- HfTi5N6 (space group C2/m): PBE volume 10 Å³/atom
- TaPtAs2Br2 (space group Pm), isolated sheet, 2 ML: PBE density of states within about 0.2 eV of the Fermi level 0.517 states/eV per atom
- PbSiCTe, sheet: HSE06 computed widest gap near the Fermi level 1.234 eV, computed gap between filled and empty levels 1.234 eV
- GaAlP2 (space group P-4m2), neutral aluminum on the gallium site, 32 atoms per supercell, pure elements as reference: PBE formation energy -0.4 eV
- K2NaAlF6 (space group Fm-3m): SevenNet-l3i5 (machine-learned potential) volume 14 Å³/atom [observed: volume = 13.36 Å³/atom (diffraction)]
- YTaBr7Cl (space group P1): LDA electron effective mass 1.43 m_e
- NiCu3 (space group C2/m): PET-OMat-S (machine-learned potential) volume 11 Å³/atom
- In3Al2P4Sb (space group Cm), (010) surface, 8.2 Å slab: SCAN computed smallest direct gap 1.498 eV
- B2 AlRu: PBEsol (remark: doubtful: it includes the strain energy of another functional's geometry) formation energy -0.6 eV/atom [observed: formation enthalpy = -124.1 kJ/mol, or -0.6431 eV/atom (powder, direct synthesis calorimetry)]
- CdIn2Se4 (space group Aem2), tin on the indium site (site 1 of 2), 12.5% Sn doping: PBE+D3(BJ) computed widest gap near the Fermi level 0.453 eV, computed gap between filled and empty levels 0.000 eV [observed: undoped CdIn2Se4 (α, P-42m): band gap = 1.55 eV (indirect, photoconductivity)]
- monoclinic AlNbO4: PBEsol volume 12 Å³/atom
- Ti2GeNi3 (space group C2): PBEsol computed band gap 0.0 eV
- Sn2S3Se (space group P21/m), isolated sheet, layer count 1: HSE06@PBE computed band gap 1.8 eV
- Ba2HfZrO6 (space group Fm-3m), V substituting for Zr, 25% V: r2SCAN+rVV10 computed widest gap near the Fermi level 1.272 eV, computed gap between filled and empty levels 0.755 eV
- C (space group Fmmm), phosphorus substitutional, site fraction 1/48: LDA (remark: doubtful: it includes the strain energy of another functional's geometry) substitution energy 3.5 eV
- FeSi-type RuSi (space group P213), neutral ruthenium vacancy defect, 32-site supercell, μ_Si at the Si-rich limit: PBEsol formation energy 0.2 eV
- Au2InSn (space group Pmn21), (100) surface, 8.1 Å slab: PBEsol work function 4.3 eV
- ScInN2 (space group R-3m): PBEsol lattice constant a 3.252 Å, lattice constant c 15.57 Å, density 6.561 g/cm³, mean distance to the nearest neighbour 2.264 Å, shortest distance between two atoms 2.245 Å
- 3R-MoSSe, isolated sheet, 4 ML: HSE06 (remark: doubtful: the step to a band edge, which was taken from another method's bands, may not hold here) ionization potential 6.2 eV
- TaCoW2 (space group F-43m), neutral tungsten vacancy defect (next to 4 Co and 4 W), 32-atom simulation cell: PBEsol (remark: not the ground state) density of states within about 0.4 eV of the Fermi level 0.802 states/eV per atom, spin polarisation near the Fermi level 2.45 %, net spin moment of the cell 8.952 μB, largest spin moment on one atom 1.276 μB
- As4Se3S3, isolated sheet: LDA (remark: doubtful) electron affinity 3.6 eV
- CsTiI2Cl (space group P4/mmm): RPBE (remark: doubtful: it includes the strain energy of another functional's geometry) energy of mixing from CsTiCl3 and CsTiI3 in the Pm-3m structure 3.458 meV/atom
- InGaTe2 (space group P-6m2): PBE+D3(BJ) lattice constant a 4.200 Å, lattice constant c 17.00 Å
- Ge4SnSiN8 (space group R3m): rVV10 hole mass (harmonic mean over directions) 0.735 m_e, energy of mixing from Ge2SiN4 and Ge2SnN4 in the R3m structure 47.8 meV/atom
- TiSi2, (001) thin film, with a thickness of about 8 Å: PBEsol work function 3.8 eV
- HfSe2 (space group P21/c), (001) surface, 12.9 Å film: PBE electron affinity 4.4 eV
- PdAs2 (space group I4/mmm), isolated sheet, 2 ML: LDA (remark: doubtful) density of states within about 0.2 eV of the Fermi level 0.400 states/eV per atom
- Ga3AlP2As2 (space group Pm): PET-OMat-S (machine-learned potential) formation energy -0.4 eV/atom
- vacancy-ordered double perovskite Cs2MoCl6, neutral interstitial cesium, 36-atom simulation cell: PBEsol net spin moment of the cell 9 μB, largest spin moment on one atom 1.896 μB
- MgO, (001) film, about 10 Å thick, with Ge for the outermost Mg: HSE06 electron affinity 2.9 eV
- RhAsSe3 (space group C2/m): PBE (remark: doubtful: it includes the strain energy of another functional's geometry) formation energy -0.3 eV/atom
- TiVO4 (space group Pnc2): WC magnetic moment 0.2 μB/atom